DFT results

crystal	symmetry	system	method	remark	result	measured
ordered Ga1.5Al0.5O3	No. 8	-	PBEsol	-	theoretical band gap 2.65 eV	Ga1.5Al0.5O3 (alloy, monoclinic beta, C2/m): band gap = 5.15 eV (film, XPS energy loss onset)
D022 Pt3V	-	-	PW91	not the ground state	density of states within about 0.2 eV of the Fermi level 0.922 states/eV per atom; mean Fermi velocity 3.032 10⁵ m/s; spin polarisation near the Fermi level 33.90 %; largest spin moment on one atom 0.715 μB	Pt3V (phase not stated): ordered moment = 1 μB (for V, 1.7 K, atomically ordered)
RuCo2Si	No. 225	at the lattice parameters of Co2FeSi	PBE	-	density of states within about 0.2 eV of the Fermi level 1.251 states/eV per atom; mean Fermi velocity 2.329 10⁵ m/s; spin polarisation near the Fermi level -53.53 %; elastic constant C11 226.9 GPa; elastic constant C12 341.8 GPa; elastic constant C44 84.67 GPa	-
MoSe2	-	two-dimensional crystal, both in-plane lattice constants changed by +1.5%	PBE	-	energy relative to the unstrained cell 5.519 meV/atom; mean in-plane stress, positive in tension 1.898 N/m	-
NiIrFe2	No. 10	-	SevenNet-l3i5 (machine-learned potential)	not the ground state; without LO-TO splitting	highest zone-center phonon frequency 265 cm-1	-
4H-GeC	-	biaxially strained by +1% in the (0001) plane	SCAN	-	theoretical smallest direct gap 3.143 eV	-
NbO2	-	two-dimensional crystal	PBE	-	work function 7.03 eV	-
Cu3MgS4	No. 99	-	LDA	doubtful: it includes the strain energy of another functional's geometry	formation energy -0.29 eV/atom	-
LaCu2	P6/mmm	at 3 GPa	PBE+SOC	-	density of states within about 0.2 eV of the Fermi level 0.636 states/eV per atom; mean Fermi velocity 5.149 10⁵ m/s	-
Be3Cd2S4Te	No. 160	-	PBE	-	theoretical band gap 0.00 eV	-
Ti4CN3	No. 12	+1.6% strain along [100], no Poisson relaxation	PBEsol	-	density of states within about 0.2 eV of the Fermi level 0.361 states/eV per atom; energy relative to the unstrained cell 3.916 meV/atom; uniaxial stress, positive in tension 8.438 GPa	-
ZrSc2PbO6	No. 14	-	PBEsol	-	density 5.904 g/cm³; mean distance to the nearest neighbour 2.085 Å; lattice constant a 9.841 Å; lattice constant b 5.034 Å; lattice constant c 5.501 Å; β of the conventional cell 91.85 °	-
PtZrGe	No. 216	-	PBE	-	hole mass (harmonic mean over directions) 0.374 m_e; shear modulus (Hill average) 59.84 GPa; Young's modulus (Hill average) 157.8 GPa; elastic constant C11 203.4 GPa; elastic constant C12 115.4 GPa; elastic constant C44 73.47 GPa	-
CuNa3O3	No. 136	biaxially strained by +0.75% in the (110) plane	PBEsol	doubtful	mean electron effective mass 2.77 m_e	-
TlCr2	No. 139	+1% [001] uniaxial strain	LDA	-	volume 14.4 Å³/atom	-
NbHfO4	No. 14	-	LDA	-	formation energy -3.43 eV/atom	-
SnC	R3m	+0.75% biaxial strain in the (0001) plane	r2SCAN	-	mean electron effective mass 0.07 m_e	-
Al4SbAs3	P-43m	+1.5% biaxial strain in the (001) plane, other dimensions held	PBEsol	-	energy relative to the unstrained cell 4.842 meV/atom; mean in-plane stress, positive in tension 2.100 GPa	-
ferroelectric TaLiO3	No. 161	biaxially strained by +0.75% in the (0001) plane	r2SCAN	-	theoretical smallest direct gap 4.230 eV	unstrained TaLiO3 (R3c): smallest direct gap = 4.9 eV (298 K)
PdScCu2	No. 123	-	PBE	-	density of states within about 0.2 eV of the Fermi level 0.852 states/eV per atom; mean Fermi velocity 3.034 10⁵ m/s	-
AlCo	No. 198	(111) biaxial strain, ε_∥ = +4.5%, ε_⊥ = 0	PBEsol	doubtful	energy relative to the unstrained cell 53.56 meV/atom	-
Gd3Mn2Ge3	Cmcm	-	PBE+U	-	volume 21.1 Å³/atom	-
tetragonal WSi2	I4/mmm	-2.4% biaxial strain in the (001) plane	WC	-	density of states within about 0.2 eV of the Fermi level 0.099 states/eV per atom; energy relative to the unstrained cell 26.64 meV/atom; mean in-plane stress, positive in tension -13.80 GPa	-
Mg3P2	No. 224	biaxially strained by +1.5% in the (111) plane	HSE06@PBE	-	theoretical band gap 1.67 eV	unstrained Mg3P2 (Ia-3): band gap = 1.6 eV (approximate value)
GaInY6N8	No. 12	-	LDA	-	volume 13.2 Å³/atom	-
ordered W0.5Mo0.5O3	No. 4	biaxially strained by -1% in the (001) plane	PBE	-	theoretical smallest direct gap 1.397 eV	-
VNbTaN3	No. 174	biaxially strained by +2% in the (11-20) plane	PBEsol	-	volume 10.8 Å³/atom	-
MgP2SnS6	-	two-dimensional crystal, both in-plane lattice constants changed by +0.8%	r2SCAN	-	theoretical smallest direct gap 2.688 eV	-
ordered PbS0.5Te0.5	No. 129	P = 3 GPa	r2SCAN	-	lattice constant a 4.372 Å; lattice constant c 12.24 Å; density 8.145 g/cm³; mean distance to the nearest neighbour 2.947 Å	-
Ni3Fe3CoMn	No. 115	at the lattice parameters of MnCoPt3Ni3	PBE	-	net magnetic moment 1.93 μB/atom	-
TiMnO3-II	-	-	LDA	-	largest spin moment on one atom 4.561 μB	ordered moment = 3.9 μB (for Mn, at 2 K, by neutron diffraction)
CsCl-type RhZn	-	-	r2SCAN	-	volume 13.4 Å³/atom	-